{"formula": "LaN3O6", "sg": "R3m", "case": "-2.4% biaxial strain in the (0001) plane", "xc": "B3LYP", "calculated minimum direct band gap [eV]": 4.593}
{"formula": "ordered LiTa0.5Nb0.5O3", "sg": "R3", "case": "-1% uniaxial strain along [0001]", "xc": "PBEsol", "avg. transverse strain εT [%]": 0.291}
{"formula": "SiO2", "sg": "Fd-3m", "case": "+2.4% uniaxial strain along [001]", "xc": "PBE+D3(BJ)", "volume per atom [Å³/atom]": 17.3, "measured": "unstrained SiO2 (Fd-3m): volume 15.04 Å³/atom (diffraction)"}
{"formula": "Sn3Ti2O10", "sg": "Cmm2", "xc": "r2SCAN", "volume per atom [Å³/atom]": 11.4}
{"formula": "ordered Na0.5Li0.5NbO3", "sg": "R3", "case": "-0.8% uniaxial strain along [0001]", "xc": "r2SCAN", "volume per atom [Å³/atom]": 11.3}
{"formula": "Cu", "sg": "Fm-3m", "xc": "GFN1-xTB (tight binding)", "vL (polycrystal) [km/s]": 3.565, "transverse sound velocity vt of the polycrystalline aggregate [km/s]": 1.537, "θD from elastic constants [K]": 214.6, "measured": "longitudinal speed of sound 4759 m/s (annealed), transverse speed of sound 2270 m/s (298 K, rolled), Debye temperature 315 K (fcc, mean value)"}
{"formula": "ZnHgS2", "sg": "P-4m2", "case": "+0.75% uniaxial strain along [100]", "xc": "SevenNet-0 (machine-learned potential)", "remark": "without LO-TO splitting", "top zone-centre optical mode [cm-1]": 274}
{"formula": "YFe2", "sg": "P63/mmc", "xc": "PBE", "remark": "doubtful: it includes the strain energy of another functional's geometry", "formation energy from the elements [eV per atom]": -0.01}